First-principles data

Task: estimate the DFT-PBEsol result for Ca3TaN3 (space group Cmcm) (remark: without LO-TO splitting).
Answer: highest phonon wavenumber at q = 0 (without LO–TO splitting) 798 cm⁻¹

Task: estimate the DFT-HSE06 result for Ga2SbP (space group I-42d).
Answer: volume 24.2 A^3/atom

Q: What does DFT-HSE06 give for trigonal BaSi2 (space group P-3m1)?
A: The lowest zone-center optical phonon frequency (negative if imaginary) is 139.8 cm⁻¹.

Task: estimate the EV93 result for Cd6SeS3Te2 (space group C2) (+2.4% shear strain between [100] and [010]).
Answer: calculated electronic band gap 1.16 eV

Task: estimate the rev-vdW-DF2 result for Ca2Sn4SeS5 (space group Cmmm) (remark: doubtful: the cell and its end members may not have kept one structure).
Answer: ΔE_mix vs. I4/mmm CaSn2S3 and I4/mmm CaSn2Se3 10.26 meV per atom

Task: estimate the DFT-PBEsol result for c-TiS2 (+6.75% shear strain between [110] and [001]).
Answer: avg. NN distance rNN 2.399 Å, minimum first-shell coordination distance d_min of Ti 2.387 Å and maximum first-shell bond length around titanium 2.426 Å

Task: estimate the rVV10 result for ZrW2O8 (space group P-3m1) (remark: doubtful: it relaxed to a cell whose proportions differ from the given one's by over 8%; without LO-TO splitting).
Answer: highest phonon wavenumber at q = 0 (without LO–TO splitting) 1002 cm⁻¹
Experiment gives ZrW2O8 (P213) a highest zone-centre phonon of 1030 cm⁻¹ (powder, 298 K, Raman).

Task: estimate the N12 result for Cd4S3Te (space group Cm).
Answer: modulus of rigidity (Hill average) 17.22 GPa, Hill-averaged Young's modulus 46.51 GPa, Hill-averaged Poisson ratio 0.351, polycrystalline longitudinal sound velocity 3.806 km/s and speed of sound (shear waves, polycrystal) 1.826 km/s

Q: What does rVV10 give for CrRh3 (space group Pm-3m) (remark: without LO-TO splitting)?
A: The highest phonon wavenumber at q = 0 (without LO–TO splitting) is 224 cm⁻¹.

Q: What does DFT-PBEsol give for Cu2CaSnSSe3 (space group Cm)?
A: The volume is 24.2 A^3/atom.

Q: What does r2SCAN+rVV10 give for Cu3Ni4Ge2 (space group P-3m1)?
A: The DOS within ~0.2 eV of EF is 0.539 states/eV per atom.

Q: What does PET-OMat-S (machine-learned potential) give for Hf4N (space group Cmmm)?
A: The volume is 18.6 A^3/atom.

Q: What does DFT-HSE06 give for GeS2 (space group P4_12_12)?
A: The density ρ is 3.100 g/cm3, the avg. NN distance rNN is 2.205 Å, the unit-cell parameter a is 5.939 Å, the c is 8.306 Å and the ⟨dNN⟩ (S site, 2-fold coordination) is 2.229 Å.
Measurements on GeS2 (phase not stated) find a density of 2.94 g/cm³ (287 K).

Q: What does DFT-HSE06 give for Pb2CdS2Se (space group Cm) (+3% biaxial strain in the (001) plane)?
A: The calculated electronic band gap is 1.42 eV.

Q: What does SCAN+rVV10 give for Pd2GeSi (space group Fm-3m)?
A: The volume is 14.4 A^3/atom.

Q: What does DFT-PBEsol give for PbSiC (space group Cm)?
A: The lowest zone-center optical phonon frequency (negative if imaginary) is -32.63 cm⁻¹.